Experimentally, unstrained GaSe (P63/mmc) has a volume of 24.13 Å³/atom (diffraction). When beta-gallium(II) selenide in P6₃/mmc (under uniaxial strain of -0.75% in the [11̄00] direction) is calculated with PET-OMat-S+D3(BJ) (machine-learned potential), the volume is 24.4 Å^3/atom.

We ran DFT-PBEsol on W₃Zn₂CdAl₆ in Fmmm and found that its volume is 15.0 Å^3/atom.

We ran SOGGA on Rh₂ZnGe in Fm3̄m and found that its volume is 13.2 Å^3/atom.

We ran DFT-PBEsol on Cs₂CdZnF₆ in Fm3̄m and found that its volume is 16.2 Å^3/atom.

When InAl₃Sb₄ in P4̄3m is calculated with mBEEF, the volume is 30.7 Å^3/atom.

We ran PET-OMat-S (machine-learned potential) on Ba₂SSe in R3̄m and found that its volume is 35.5 Å^3/atom.

We ran DFT-HSE06 on iron orthotantalate in I4̄m2 (under biaxial strain of -1.2% in the (001) plane) and found that its volume is 12.2 Å^3/atom.

When Ti2NbC2Si in P-6m2 is calculated with DFT-PBEsol, the volume is 12.0 Å^3/atom.

We ran DFT-PBEsol on Cd₃Mg₃S₄Se₂ in P3m1 and found that its volume is 24.8 Å^3/atom.

We ran DFT-PBEsol on MgCdSe2 in P-4m2 and found that its volume is 27.1 Å^3/atom.

We ran r²SCANh+SOC on RbKSb₂S₄ in C2 and found that its volume is 31.5 Å^3/atom.

When AlGaP₂O₈ in C2 is calculated with DFT (LDA), the volume is 13.7 Å^3/atom.

When Sc₃InAl₂N₆ in P3̄m1 is calculated with PET-OMAD-S (machine-learned potential), the volume is 10.4 Å^3/atom.

We ran MACE-MPA-0 (machine-learned potential) on VIrCo in P6₃/mmc (under biaxial strain of +1.5% in the (0001) plane) and found that its volume is 12.8 Å^3/atom.

When SrMgNiGa in R3m is calculated with DFT-HSE06, the volume is 23.6 Å^3/atom.

When C₅Si₃ in Pm is calculated with DFT-r2SCAN, the volume is 9.2 Å^3/atom.